L12 TiRh<sub>3</sub> was studied in PBEsol, where its mean density of states in a window of roughly ±0.2 eV centred on E<sub>F</sub> equals 0.870 states/eV per atom, its mean Fermi speed equals 4.204 10⁵ m/s and its temperature of fusion (T<sub>fus</sub>) equals 2062 K. Experiment gives it a melting point of 1750 °C (Cu3Au type, incongruent, peritectic).

An ultrathin sheet of MoReS<sub>4</sub> (-0.8% biaxial strain in its plane) was studied in PBE (remark: doubtful: the average over energy may be far from the value at the Fermi level itself, and can even change the other way), where its mean density of states in a window of roughly ±0.2 eV centred on E<sub>F</sub> equals 0.517 states/eV per atom.

Mg<sub>3</sub>GaAs in Pm-3m, #221 was studied in r²SCAN, where its mean density of states in a window of roughly ±0.2 eV centred on E<sub>F</sub> equals 0.483 states/eV per atom, its G<sub>H</sub> equals 19.86 GPa, its VRH-averaged elastic modulus E equals 51.66 GPa, its elastic stiffness constant C<sub>11</sub> equals 94.23 GPa, its elastic stiffness constant C<sub>12</sub> equals 17.67 GPa and its elastic stiffness constant C<sub>44</sub> equals 12.38 GPa.

Within PW91, beta-Nb<sub>2</sub>N (remark: doubtful) is found to have a mean density of states in a window of roughly ±0.2 eV centred on E<sub>F</sub> of 0.401 states/eV per atom.

Ti<sub>2</sub>CN in P4/mmm, #123 (at 2 GPa) was studied in PBE, where its mean density of states in a window of roughly ±0.2 eV centred on E<sub>F</sub> equals 0.307 states/eV per atom and its mean Fermi speed equals 6.114 10⁵ m/s.

Within LDA, HfSnSe<sub>2</sub>Te<sub>2</sub> in Pm, #6 (+1.2% biaxial strain in the (100) plane) is found to have a mean density of states in a window of roughly ±0.2 eV centred on E<sub>F</sub> of 0.280 states/eV per atom.

Within RPBE, BaCd<sub>2</sub>S<sub>3</sub> in Cmmm, #65 (at 4 GPa) is found to have a mean density of states in a window of roughly ±0.2 eV centred on E<sub>F</sub> of 0.052 states/eV per atom.

As2OTe2 in P4/nmm (at 6 GPa) was studied in PBE+D3(BJ) (remark: doubtful), where its mean density of states in a window of roughly ±0.2 eV centred on E<sub>F</sub> equals 0.137 states/eV per atom.

Within LDA, NiAg in R-3m (on the lattice of NiCu) is found to have a mean density of states in a window of roughly ±0.2 eV centred on E<sub>F</sub> of 0.706 states/eV per atom, a mean Fermi speed of 4.100 10⁵ m/s and a maximum local spin moment of 0.000 μ_B.

CdNiSe<sub>2</sub> in R3m, #160 (-0.8% biaxial strain in the (0001) plane) was studied in r²SCAN, where its mean density of states in a window of roughly ±0.2 eV centred on E<sub>F</sub> equals 0.441 states/eV per atom, its mean Fermi speed equals 3.622 10⁵ m/s, its near-E<sub>F</sub> spin polarization equals -32.51 % and its maximum local spin moment equals 1.146 μ_B.

Within PBE, HfZr<sub>2</sub>Ti<sub>2</sub>N<sub>5</sub> in C2/m, #12 is found to have a mean density of states in a window of roughly ±0.2 eV centred on E<sub>F</sub> of 0.401 states/eV per atom.

Within MS2, MoC2 in P6222 is found to have a mean density of states in a window of roughly ±0.2 eV centred on E<sub>F</sub> of 0.352 states/eV per atom.

Within vdW-DF-C09, CoPtAgAl in P4mm, #99 is found to have a mean density of states in a window of roughly ±0.2 eV centred on E<sub>F</sub> of 0.950 states/eV per atom, a mean Fermi speed of 2.669 10⁵ m/s, a near-E<sub>F</sub> spin polarization of -55.71 % and a maximum local spin moment of 0.999 μ_B.

ordered In<sub>0.5</sub>Ga<sub>0.5</sub>Bi in P-4m2, #115 was studied in PBE (remark: doubtful), where its mean density of states in a window of roughly ±0.2 eV centred on E<sub>F</sub> equals 0.135 states/eV per atom.

Ga3SbN4 in P-43m (on the lattice of Ga3AlN4) was studied in PBEsol, where its mean density of states in a window of roughly ±0.2 eV centred on E<sub>F</sub> equals 0.359 states/eV per atom.

Within LDA, CuIn<sub>2</sub>Bi<sub>2</sub> in I4mm, #107 is found to have a mean density of states in a window of roughly ±0.2 eV centred on E<sub>F</sub> of 0.508 states/eV per atom.

Within rSCAN, TiSi<sub>2</sub> in Fm-3m, #225 is found to have a mean density of states in a window of roughly ±0.2 eV centred on E<sub>F</sub> of 1.053 states/eV per atom and a mean Fermi speed of 3.772 10⁵ m/s.

Within PW91, EuSnNSb in P3m1, #156 (remark: doubtful) is found to have a mean density of states in a window of roughly ±0.2 eV centred on E<sub>F</sub> of 0.417 states/eV per atom and a near-E<sub>F</sub> spin polarization of 16.72 %.

Within PBEsol, rocksalt VN in Fm-3m, #225 is found to have a mean density of states in a window of roughly ±0.2 eV centred on E<sub>F</sub> of 0.824 states/eV per atom, a mean Fermi speed of 4.539 10⁵ m/s, a G<sub>H</sub> of 176.4 GPa, a VRH-averaged elastic modulus E of 452.4 GPa, an elastic stiffness constant C<sub>11</sub> of 695.4 GPa and an elastic stiffness constant C<sub>12</sub> of 172.1 GPa. In the lab, VN (Fm-3m) shows a shear modulus of 142 GPa (NaCl type) and a Young's modulus of 380 GPa (cubic, 298 K). In the lab, VN (Fm-3m) shows a C11 of 533 GPa (film, line-focus acoustic microscopy) and a C12 of 135 GPa (film, line-focus acoustic microscopy).

Within PBEsol, an ultrathin sheet of MoReS<sub>2</sub>Se<sub>2</sub> is found to have a mean density of states in a window of roughly ±0.2 eV centred on E<sub>F</sub> of 0.475 states/eV per atom.

Within PBEsol, PtCo<sub>3</sub>SiS<sub>2</sub> in R-3m, #166 is found to have a mean density of states in a window of roughly ±0.2 eV centred on E<sub>F</sub> of 0.802 states/eV per atom, a near-E<sub>F</sub> spin polarization of 0.61 % and a maximum local spin moment of 0.705 μ_B.

GeSi<sub>3</sub>C<sub>3</sub>Sn in P3m1, #156 was studied in PBE+D3(BJ), where its mean density of states in a window of roughly ±0.2 eV centred on E<sub>F</sub> equals 0.122 states/eV per atom.

B2 CoAl was studied in r²SCAN, where its mean density of states in a window of roughly ±0.2 eV centred on E<sub>F</sub> equals 0.346 states/eV per atom, its mean Fermi speed equals 2.980 10⁵ m/s and its temperature of fusion (T<sub>fus</sub>) equals 2387 K. Experimentally, it has a melting point of 1901 K.

LaTiO<sub>3</sub> in P3m1, #156 was studied in PBEsol, where its mean density of states in a window of roughly ±0.2 eV centred on E<sub>F</sub> equals 0.514 states/eV per atom, its near-E<sub>F</sub> spin polarization equals 91.12 % and its maximum local spin moment equals 0.821 μ_B. Measurements on LaTiO3 (orthorhombically distorted perovskite, Pnma) find an ordered moment of 0.46 μB (for Ti, neutron scattering).

Hf<sub>5</sub>C<sub>2</sub>N<sub>3</sub> in C2/m, #12 (-4.5% biaxial strain in the (001) plane) was studied in LAK, where its mean density of states in a window of roughly ±0.2 eV centred on E<sub>F</sub> equals 0.216 states/eV per atom.

Within PBE, PtNiSi<sub>2</sub> in Pmn2<sub>1</sub>, #31 (-0.8% biaxial strain in the (100) plane) is found to have a mean density of states in a window of roughly ±0.2 eV centred on E<sub>F</sub> of 0.285 states/eV per atom, a strain energy per atom of 1.065 meV per atom and an avg. in-plane stress (+ = tension) of -1.543 GPa.

L12 Fe<sub>3</sub>Ga (-2.4% uniaxial strain along [001], other dimensions held) was studied in LDA, where its mean density of states in a window of roughly ±0.2 eV centred on E<sub>F</sub> equals 0.846 states/eV per atom, its near-E<sub>F</sub> spin polarization equals 4.86 %, its maximum local spin moment equals 2.095 μ_B, its strain energy per atom equals 5.865 meV per atom and its uniaxial stress (+ tensile, − compressive) equals -5.977 GPa. When unstrained Fe3Ga (Fm-3m) is measured, the ordered moment is 2.18 μB (for Fe, 298 K, site D).

Within MS2, Ti<sub>2</sub>VTa<sub>2</sub>C<sub>5</sub> in R-3m, #166 (+3% biaxial strain in the (0001) plane, other dimensions held) is found to have a mean density of states in a window of roughly ±0.2 eV centred on E<sub>F</sub> of 0.372 states/eV per atom.

Within r²SCAN, Ti in Fm-3m, #225 is found to have a mean density of states in a window of roughly ±0.2 eV centred on E<sub>F</sub> of 1.516 states/eV per atom and a mean Fermi speed of 3.494 10⁵ m/s.

Within LDA, rocksalt TaC in Fm-3m, #225 is found to have a mean density of states in a window of roughly ±0.2 eV centred on E<sub>F</sub> of 0.307 states/eV per atom and a mean Fermi speed of 9.625 10⁵ m/s.

HfZr2Nb2N5 in R3m (-1.6% biaxial strain in the (0001) plane) was studied in optB86b-vdW, where its mean density of states in a window of roughly ±0.2 eV centred on E<sub>F</sub> equals 0.339 states/eV per atom.

Within r²SCAN, MnZn<sub>3</sub> in Pm-3m, #221 (remark: not the ground state) is found to have a mean density of states in a window of roughly ±0.2 eV centred on E<sub>F</sub> of 0.477 states/eV per atom, a mean Fermi speed of 6.816 10⁵ m/s, a near-E<sub>F</sub> spin polarization of -44.37 % and a maximum local spin moment of 3.598 μ_B. Experimentally, MnZn3 (α) has an ordered moment of 2.5 μB (for Mn, neutron diffraction).